formula; symmetry; system; method; remark; result; measured
CoIrNiSi6; No. 156; -; MACE-MPA-0 (machine-learned potential); -; bulk elastic modulus 175 GPa; -
TaTiN2; No. 174; -; MACE-MPA-0 (machine-learned potential); -; "modulus of rigidity (Hill average) 109.8 GPa; isotropic Young's modulus in the Voigt–Reuss–Hill (VRH) scheme 290.5 GPa; C11 416.7 GPa; C12 225.2 GPa; C13 164.0 GPa; C33 521.5 GPa"; -
Ga2AlP2As; No. 156; -3.6% biaxial strain parallel to (0001); PBEsol; -; m_h* (harmonic average over directions) 0.225 mₑ; -
RuPbS4; No. 65; lattice fixed to that of RuPtS4; PBEsol; -; electronic DOS in a window of about ±0.2 eV centered on the Fermi energy 0.784 states/eV per atom; -
Ge5Si9; No. 160; +3% biaxial strain parallel to (10-10); PBE; -; "lattice constant c 69.44 Å; density 3.241 g/cc; mean NN distance 2.417 Å; shortest Si nearest-neighbour distance 2.401 Å; maximum first-shell bond length around silicon 2.490 Å; lattice strain perpendicular to the (10-10) planes -1.286 %"; -
MgZnSn4O10; No. 38; -1% biaxial strain parallel to (001); r2SCAN; -; "a-axis lattice constant 10.15 Å; b lattice parameter 3.905 Å; lattice constant c 10.42 Å; density 5.823 g/cc; mean NN distance 2.008 Å; shortest Zn nearest-neighbour distance 1.956 Å"; -
MnHgS2; No. 156; -; LDA; "not the ground state; doubtful"; "electronic DOS in a window of about ±0.2 eV centered on the Fermi energy 0.117 states/eV per atom; spin polarization near E_F -15.20 %"; -
TlGaSeTe; No. 186; -; r2SCAN+D3(BJ); -; cell volume per atom 30.4 Å³ per atom; -
aluminum arsenide; -; -; PW91; -; cell volume per atom 23.9 Å³ per atom; volume = 22.67 Å³/atom (diffraction)
BaCaHf2O6; P4/mmm; -; PBEsol; -; ΔH_f -3.40 eV per atom; -
TiVN2; No. 25; +2% biaxial strain parallel to (010); LDA; -; cell volume per atom 9.0 Å³ per atom; -
InHF2; No. 123; lattice fixed to that of ScHF2; PBE; -; m_h* (harmonic average over directions) 0.603 mₑ; -
InGa5N6; No. 146; -; PBEsol; doubtful: it includes the strain energy of another functional's geometry; ΔH_f -0.62 eV per atom; -
AgCu3O8; Amm2; -; SevenNet-0 (machine-learned potential); doubtful: it includes the strain energy of another functional's geometry; ΔH_f 0.05 eV per atom; -
SnGeSe4; P2/m; +1% uniaxial strain along [001]; PBE+D3(BJ); doubtful; electronic DOS in a window of about ±0.2 eV centered on the Fermi energy 0.141 states/eV per atom; -
calcite-type vanadium borate; No. 167; AFM stacking of FM (0001) layers; PBE; -; cell volume per atom 9.1 Å³ per atom; VBO3 (R-3c): volume = 8.64 Å³/atom (diffraction)